Simulation summary

DFT (PBE) gives Hf2Ti2C3N [R3m] (+1.6% uniaxial strain along [1-100]) an average DOS within approximately ±0.2 eV of the Fermi level of 0.189 states/eV per atom, a strain energy per atom of 3.802 meV per atom and a σ (uniaxial, tension positive) of 6.796 GPa. r2SCAN+rVV10 predicts that MnFeAl2Sn2 [P-4m2] (-1.2% biaxial strain in the (001) plane) has an average DOS within approximately ±0.2 eV of the Fermi level of 0.515 states/eV per atom, a spin polarization ratio near the Fermi energy of -28.34 % and a largest single-site spin moment (m$_{max}$) of 2.956 μ_B. DFT (PBE) gives ZnSiSb$_{2}$ [P3m1] an average DOS within approximately ±0.2 eV of the Fermi level of 0.308 states/eV per atom and a mean Fermi velocity ⟨v$_{F}$⟩ of 3.857 10⁵ m/s. DFT (PBEsol) predicts that Cu3Au-type InLa$_{3}$ has an average DOS within approximately ±0.2 eV of the Fermi level of 1.378 states/eV per atom, a mean Fermi velocity ⟨v$_{F}$⟩ of 3.074 10⁵ m/s, a Voigt–Reuss–Hill shear modulus of 21.04 GPa, a Hill Young's modulus E$_{H}$ of 54.39 GPa, a C$_{11}$ of 63.30 GPa and a C$_{12}$ of 33.95 GPa. DFT (PBEsol) gives RuVSi [F$\bar{4}$3m] (at the lattice parameters of VNiSi) an average DOS within approximately ±0.2 eV of the Fermi level of 1.317 states/eV per atom and a mean Fermi velocity ⟨v$_{F}$⟩ of 2.603 10⁵ m/s. DFT (PBEsol) predicts that Ca2CuO2Cl2 [I4/mmm] (-2.4% biaxial strain in the (001) plane) has an average DOS within approximately ±0.2 eV of the Fermi level of 0.105 states/eV per atom, a strain energy per atom of 12.38 meV per atom and a mean in-plane stress (negative in compression) of -5.319 GPa. vdW-DF-C09 predicts that IrWO$_{4}$ [P$\bar{6}$m2] has an average DOS within approximately ±0.2 eV of the Fermi level of 0.976 states/eV per atom. DFT (PBEsol) predicts that a 2D slab of Mo$_{2}$VS$_{6}$ (at the lattice parameters of VSn$_{2}$S$_{6}$) has an average DOS within approximately ±0.2 eV of the Fermi level of 0.631 states/eV per atom, a spin polarization ratio near the Fermi energy of 34.12 % and a largest single-site spin moment (m$_{max}$) of 1.127 μ_B. vdW-DF-cx gives Sn$_{3}$Ge$_{2}$Si [Cm] (-3.6% uniaxial deformation along [100]) an average DOS within approximately ±0.2 eV of the Fermi level of 0.085 states/eV per atom. r2SCAN meta-GGA gives CaCu5-type Co$_{5}$Y (-2.25% uniaxial deformation along [0001]) an average DOS within approximately ±0.2 eV of the Fermi level of 1.196 states/eV per atom, a spin polarization ratio near the Fermi energy of -79.28 % and a largest single-site spin moment (m$_{max}$) of 1.736 μ_B. In the lab, unstrained Co5Y (P6/mmm) shows an ordered moment of 1.48 μB (for Co, 290 K, neutron powder diffraction). PBEsol+U predicts that Al$_{2}$CaSrO$_{6}$ [P4/mmm] (at the lattice parameters of SrCaFe$_{2}$O$_{6}$) has an average DOS within approximately ±0.2 eV of the Fermi level of 0.642 states/eV per atom. r2SCAN+rVV10 gives Al$_{2}$NiMn [P4/mmm] an average DOS within approximately ±0.2 eV of the Fermi level of 0.424 states/eV per atom, a mean Fermi velocity ⟨v$_{F}$⟩ of 4.832 10⁵ m/s, a spin polarization ratio near the Fermi energy of -4.69 % and a largest single-site spin moment (m$_{max}$) of 2.437 μ_B.